First-principles data

BEEF-vdW run on hexagonal Ce3Ga3Ge2O10S3 in P-62c finished: a = 10.267 angstrom, lattice parameter c = 7.476 angstrom
r²SCAN0 run on orthorhombic tetraindium triselenide in Pnnm finished: a = 12.444 angstrom, unit-cell parameter b = 15.820 angstrom, lattice parameter c = 4.064 angstrom; vs measured: a = 15.297, b = 12.308, c = 4.081 Å (orthorhombic layered, X-ray diffraction, on the paper's own axes)
optB88-vdW run on schreibersite (triiron phosphide) finished: a = 9.049 angstrom, lattice parameter c = 4.374 angstrom; vs measured: a = 9.09, c = 4.446 Å (Fe3P type)
rVV10 run on o-silicon phosphide finished: a = 3.559 angstrom, unit-cell parameter b = 20.797 angstrom, lattice parameter c = 13.665 angstrom; vs measured: a = 3.526, b = 20.563, c = 13.666 Å (293 K, diffraction, on the paper's own axes)